Calculated properties

| Crystal | Space group | System | Theory | Remark | Result | experiment |
|---|---|---|---|---|---|---|
| HfZrSe3Te | P-3m1 | bromine atom occupying a selenium lattice site (BrSe) (site 1 of 3), 1 of 18 replaced | r2SCAN+D3(BJ) | - | lattice parameter along the a axis 3.806 Å; lattice parameter c 25.55 Å; ⟨d⟩ from the doped site to its 3 NNs 2.848 Å; volume change per atom 0.078 % | - |
| CaMgSc2Zn4 | R-3m | (10-10) surface, 5.4 Å film | r²SCAN | - | surface energy γ 1.0 J/m2 | - |
| BaIrAlO6 | P312 | neutral barium self-interstitial (Ba_i), 54-atom supercell, referenced to the pure elements | r2SCAN+D3(BJ) | - | energy of formation -5.4 eV | - |
| YAlC | Cmcm | - | r2SCAN+SOC | - | average DOS within approximately ±0.2 eV of the Fermi level 0.122 states/eV per atom | - |
| CaSc4Ga5 (101) surface | P4/mmm | slab thickness = 9.9 Å | r²SCAN | - | average DOS within approximately ±0.2 eV of the Fermi level 0.575 states/eV per atom | - |
| La2CoPtO6 | P21/c | - | HSE | - | CBM effective mass 1.47 m₀ | - |
| YCr2O6 | P-31m | (11-20) surface, 9.8 Å film | r²SCAN | - | net spin moment 0.3 μB per atom | - |
| Sc8CAs3S3 | R-3m | silicon atom occupying an arsenic lattice site (SiAs), 1 of 6 replaced | HSE | - | average DOS within approximately ±0.4 eV of the Fermi level 0.416 states/eV per atom | - |
| Cu3AgSb4 | Cm | - | HSE | doubtful: it includes the strain energy of another functional's geometry | enthalpy of mixing ΔH_mix from the Cmcm end members AgSb and CuSb 18.00 meV/atom | - |
| alpha-YSF | P4/nmm | - | HSE | - | atomic volume 16 Å3/atom | YSF (P63/mmc): volume 19.88 Å³/atom (diffraction) |
| ZnSiO3 (001) surface | Pnma | slab thickness = 9.6 Å | HISS | - | calculated minimum direct band gap 5.603 eV | - |
| LuAu3 | Pmmn | (100) surface, 7.4 Å film | r²SCAN | doubtful | average DOS within approximately ±0.2 eV of the Fermi level 0.350 states/eV per atom | - |
| O9 Te4 | R-3 | Au substitutional on Te (6-fold site), substitution level 1/8 | r2SCAN+D3(BJ) | - | net spin magnetisation per cell 0.999 μB; largest local magnetic moment (spin contribution) 0.085 μB | - |
| Al4P2AsSb | I-4 | - | vdW-DF3-opt1 | - | calculated max. energy gap near E_F 1.173 eV; calculated ε(lowest unoccupied) − ε(highest occupied) 1.173 eV | - |
| KInGe2O6 (001) surface | C2/c | slab thickness = 10.9 Å | HISS | - | EA 3.7 eV | - |
| Ti5MoCu2 | I4/mmm | - | EAM (force field) | - | C44 77.74 GPa; ν_VRH 0.332; polycrystalline longitudinal sound velocity 5.462 km s⁻¹; speed of sound (shear waves, polycrystal) 2.742 km s⁻¹; Debye temperature Θ_D from the average sound velocity 362.9 K | - |
| LiAcSbH | P3m1 | neutral Ac interstitial, 32-atom cell, from the pure elements | LDA | doubtful: it includes the strain energy of another functional's geometry | energy of formation 5.1 eV | - |
| Ir8Ni (110) surface | I4/mmm | slab thickness = 11.4 Å | N12 | - | WF 5.3 eV | - |
| ZrGe2O6 | P-31m | - | r2SCAN+rVV10 | doubtful | CBM effective mass 0.89 m₀ | - |
| TiSiO4 | F-43m | gallium atom occupying a silicon lattice site (GaSi), 1 of 4 replaced | WC | - | net spin magnetisation per cell 0.921 μB; largest local magnetic moment (spin contribution) 0.046 μB | - |
| TiCo5 (100) surface | Cmmm | slab thickness = 3.5 Å | BEEF-vdW | doubtful: it includes the strain energy of another functional's geometry | surface energy γ 2.4 J/m2 | - |
| Hf3Zr5C4S2O2 | Pm | - | vdW-DF2 | - | average DOS within approximately ±0.4 eV of the Fermi level 0.293 states/eV per atom | - |
| purple plague (AuAl2) | - | substitutional Bi impurity at the Al site, substitution level 1/32 | PET-OMat-S (machine-learned potential) | - | substitution energy 1.4 eV | - |
| NaAlP2Se6 | C2 | sheet, 2 layers | HSE12 | doubtful: differences from other cells or methods may come from unequal k-meshes, smearings or other settings | calculated minimum direct band gap 3.490 eV | - |
| CoCuAl2 | Fm-3m | zinc atom occupying a copper lattice site (ZnCu), 1 of 8 replaced | BEEF-vdW | doubtful | substitution energy 0.7 eV | - |
| W2MoTe6 | P-6m2 | bismuth atom occupying a molybdenum lattice site (BiMo), 1 of 4 replaced | MACE-MPA-0 (machine-learned potential) | doubtful: it includes the strain energy of another functional's geometry | substitution energy 3.2 eV | - |
| Tl5AgO2S | P4/mmm | - | r²SCAN | - | mass per unit volume 7.824 g/cm3; average nearest-neighbor distance 2.535 Å; lattice parameter along the a axis 5.086 Å; lattice parameter c 9.794 Å; average distance from Tl to its 2 nearest neighbors 2.672 Å | - |
| La5Ir2Zn5 (100) surface | C2/m | slab thickness = 5.7 Å | MS-PBEl | - | average DOS within approximately ±0.2 eV of the Fermi level 0.714 states/eV per atom | - |
| Ru2RhAl3 | P-3m1 | (10-10) surface, 14.6 Å film | HSE12s | doubtful: it includes the strain energy of another functional's geometry | surface energy γ 3.0 J/m2 | - |
| Ti4MoWSe2Te10 | Cm | - | r²SCAN | doubtful: it includes the strain energy of another functional's geometry | formation energy -0.6 eV per atom | - |
| YAl3O6 | - | (100) surface slab, around 10 Å in thickness, indices relative to the ordered structure's axes | HSE | - | calculated minimum direct band gap 4.175 eV | - |
| SnSi3C2Ge2 | P3m1 | Al substituting for Si (next to 3 C and 1 Ge), 1 in 12 | r2SCAN+SOC | - | average DOS within approximately ±0.4 eV of the Fermi level 0.072 states/eV per atom | - |